Compound, Symmetry, Method, Remark, Result, experiment
AuRbBr2Cl, "I4/mmm, tetragonal", r²SCAN+rVV10, -, shortest Au–Cl bond length 2.32 Å; shortest Au–Br bond length 2.49 Å; shortest Rb–Br bond length 3.80 Å, -
GdPuMn2As2O2, P4mm, DFT (r2SCAN), -, CIE 1976 lightness 66; a* value 0.00; b* coordinate in CIELAB colour space 2; chroma in the CIE L*a*b* colour space 2, -
TlFr2As, "Amm2, orthorhombic", hybrid DFT (HSE06), -, calculated band gap 0.49 eV, -
SrKSb, "P4/nmm, tetragonal", r²SCAN+rVV10 shifted to the HSE06 gap, -, calculated energy difference ΔE (absorption onset minus band gap) 0.13 eV; photon energy at which the direct absorption coefficient reaches 10 μm⁻¹ 2.39 eV; direct absorption coefficient at 589 nm 2.4 per μm; ideal solar cell efficiency for a 0.5 μm thick absorber with direct absorption only 21.0 %, -
NiSb2F8, "C2/c, monoclinic", r²SCAN+U shifted to the HSE06 gap, -, n_∞ 1.56; electronic contribution to the dielectric constant 2.43; index of refraction at 589 nm 1.58; Δn(λ → ∞) 0.026; refractive-index anisotropy at 589 nm 0.029; constringence 41, -
TiMgTlBr6, "Cc, monoclinic", r²SCAN+U+rVV10, -, effective density of states for holes at T = 300 K 3.6e+20 cm⁻³; splitting between the top valence band and the next same-spin band 0.00 eV; separation of the valence-band edges of the two spin channels 0.48 eV, -
KOH·H2O, P21/c, GW (G₀W₀@r²SCAN), -, calculated direct band gap 8.13 eV; Z factor at the valence band edge 0.80; spectral weight of the quasiparticle peak at the CBM 0.88, -
PbCs4O4, "P21/c, monoclinic", r²SCAN+rVV10, -, V/N 26.0 Å³/atom, volume = 26.64 Å³/atom (diffraction)
Zr2B, "R-3m, rhombohedral", DFT (r2SCAN), -, ΔH_f -0.50 eV per atom, -
TiCoIrPt, Pmmm, DFT (r2SCAN), -, mean atoms-in-molecules (AIM) charge on Ti 1.61 e; mean atoms-in-molecules (AIM) charge on Co 0.25 e; mean atoms-in-molecules (AIM) charge on Ir -0.87 e; mean atoms-in-molecules (AIM) charge on Pt -0.99 e, -
Cs5SiAs3, "Pnma, orthorhombic", r²SCAN+rVV10, -, mean atoms-in-molecules (AIM) charge on Cs 0.69 e; mean atoms-in-molecules (AIM) charge on Si 1.02 e; mean atoms-in-molecules (AIM) charge on As -1.50 e, -
PdSe6Br2, "P-1, triclinic", r²SCAN+rVV10, -, m_e* (19° from [1−10]) 0.36 mₑ; m_e* (8° from [01−1]) 3.3 mₑ; m_e* (29° from [110]) 12 mₑ, -
Na4ZnP6O18·6H2O, P-1, DFT (r2SCAN), -, conduction-band effective mass 0.53 mₑ, -
PdCo2P, "Cmcm, orthorhombic", DFT (r2SCAN), -, DOS(E_F) 0.46 per eV per atom, -
TiAmMnCaO6, "Pc, monoclinic", r²SCAN+U, -, formation energy relative to the convex hull 32 meV atom⁻¹; crystal density 6.95 g/cm3; formation energy with SOC -3.072 eV per atom, -
WZr4C5, "R-3m, rhombohedral", DFT (r2SCAN), -, ΔH_f -0.78 eV per atom, -
Cu2MgY6, "Immm, orthorhombic", DFT (r2SCAN), -, V/N 27.0 Å³/atom, -
Y2TbCs3S6, "C2/m, monoclinic", r²SCAN+rVV10, 4f levels left out, formation energy relative to the convex hull 3 meV atom⁻¹; crystal density 4.47 g/cm3, -
Mn2LaSi2B, "P4/mmm, tetragonal", DFT (r2SCAN), -, ratio of absorption cross-section to particle volume for a small sphere suspended in water at wavelengths of 400 to 700 nm 15 μm²/μm³; ratio of absorption cross-section to particle volume for a small sphere suspended in water at wavelengths of 700 to 1350 nm 5.2 μm²/μm³, -
Ni4Co5, "I4/mmm, tetragonal", DFT (r2SCAN), -, electron occupation of the 3d subshell per cobalt atom 7.7; barycentre of the filled part of the Co 3d band referenced to the Fermi energy -2.96 eV; electron occupation of the 3d subshell per nickel atom 8.8; barycentre of the filled part of the Ni 3d band referenced to the Fermi energy -2.31 eV, -
Pd2V5Ti, "P-4m2, tetragonal", DFT (r2SCAN), -, largest magnetic moment from the spin density integrated over an atomic sphere 0.90 μB; mean spin splitting ⟨ΔE_s⟩ of the filled bands (topmost 1 eV) 0.016 eV; average spin splitting within 1 eV above the conduction band minimum 0.046 eV, -
Bi2MnF11, C2/c, r²SCAN+U, -, crystal density 5.52 g/cm3, -
Sc4CPSe2, "P2/m, monoclinic", DFT (r2SCAN), -, "bare Drude plasma energy 3.43 eV; minimum principal-axis bare plasma energy ħω_p,min 2.89 eV; lowest-energy plasmon 1.10 eV; above-plasmon transparency window width 0.08 eV; fraction of incident sunlight absorbed by an opaque specimen 64 %; T_vis of a 10 nm film 38 %", -
Ba3Ho4O9, R32, DFT (r2SCAN), -, density of states effective mass for electrons 0.81 mₑ; conduction band effective density of states N_c at 300 K 1.8e+19 cm⁻³; energy of the next conduction band above the lowest one 0.95 eV; effective mass of holes 3.2 mₑ; m_dh* 3.5 mₑ; effective density of states for holes at T = 300 K 1.6e+20 cm⁻³, -
OsZrP, "P-62m, hexagonal", DFT (r2SCAN), -, CIE 1976 lightness 76; a* value 0.00; b* coordinate in CIELAB colour space -1; chroma in the CIE L*a*b* colour space 1, -
FeNaO3, "R-3, rhombohedral", hybrid DFT (HSE06), -, calculated band gap 2.57 eV, -
bismuth tantalate, "C2/c, monoclinic", DFT (r2SCAN), -, ΔH_f -2.28 eV per atom, -
Rb3Ca2US6, C2/m, r²SCAN+rVV10, -, ΔH_f -1.93 eV per atom, -
SnPd4Sb3, "Imm2, orthorhombic", DFT (r2SCAN), -, V_zz(Sn) 6.79 ×10²¹ V/m²; asymmetry parameter of the electric field gradient at Sn 0.04, -
Pt4Mg2SrGe4, "I-42m, tetragonal", DFT (r2SCAN), -, ΔH_f -0.71 eV per atom, -
Pb2AgBrCl4, "C2/m, monoclinic", r²SCAN+rVV10, -, formation energy relative to the convex hull 26 meV atom⁻¹; E_coh per atom 3.19 eV per atom; crystal density 6.07 g/cm3; formation energy with SOC -1.102 eV per atom, -
MgCoSiO4, Pnma, r²SCAN+U shifted to the HSE06 gap, -, "real part of the refractive index for E ∥ a at 589 nm 1.72; n (E ∥ b, λ = 589 nm) 1.74; n_c(589 nm) 1.77", -